crystal; symmetry; case; theory; remark; result; measured
cubic perovskite caesium calcium bromide; -; -; PBEsol+D3(BJ); -; computed E_g (direct) 4.476 eV; -
WMo2S6; -; two-dimensional crystal; DFT (PBE); -; "length of lattice vector a 3.186 Å; lattice parameter b 16.55 Å; average nearest-neighbour interatomic distance 2.412 Å; thickness d from the bottommost to the topmost atom 3.132 Å"; -
Li3Bi (lithium bismuthide); P63/mmc, hexagonal; -; RPBE+D3; -; cell volume per atom 20.4 Å3/atom; -
GaBAsSb; R3m, rhombohedral; -; PBE+D3(BJ); without LO-TO splitting; ω_max(Γ) 607 cm⁻¹; -
Mo4SSe3Te4; P3m1, trigonal; +1.6% (0001) biaxial strain; PET-OMat-S+D3(BJ) (machine-learned potential); -; "strain energy per atom 6.306 meV/atom; average of the two in-plane principal stresses (tension taken as positive) 2.802 GPa"; -
β-H2CdO2; -; -; rev-vdW-DF2; -; "single-crystal elastic constant C33 54.71 GPa; single-crystal elastic constant C44 18.78 GPa; Poisson's ratio (Hill) 0.287"; -
HgBiO2; R-3m, rhombohedral; -; DFT (r2SCAN); doubtful: it includes the strain energy of another functional's geometry; formation energy -0.64 eV/atom; -
NbN (niobium mononitride); I41md, tetragonal; -; DFT (PBE); -; computed electronic band gap 0.32 eV; NbN (Fm-3m): band gap = 0 eV (a metal, no gap)
titanite-type MnSi2O5; -; moments aligned ferromagnetically; DFT (PBEsol); -; "length of lattice vector a 6.470 Å; lattice parameter b 8.092 Å; unit-cell parameter c 6.636 Å; density 4.040 g cm⁻³; average nearest-neighbour interatomic distance 1.709 Å; lattice angle β of the conventional cell 115.3 degrees"; MnSi2O5 (C2/c): a = 6.332, b = 8.161, c = 6.583 Å (single crystal, 293 K, single-crystal X-ray diffraction, on the paper's own axes)
Ba2FeTaO6 (barium iron tantalate); P4/mmm, tetragonal; -1% (001) biaxial strain; PET-OMat-S (machine-learned potential); not the ground state; cell volume per atom 13.7 Å3/atom; -
8H-silicon carbide; -; -; DFT (PBE); -; cell volume per atom 10.5 Å3/atom; volume = 10.34 Å³/atom (8-layer polytype, diffraction)
Cu3PS4; Pm; -0.8% biaxial strain in the (001) plane; PET-OMAD-S (machine-learned potential); -; cell volume per atom 16.9 Å3/atom; unstrained Cu3PS4 (Pmn21): volume = 17.52 Å³/atom (diffraction)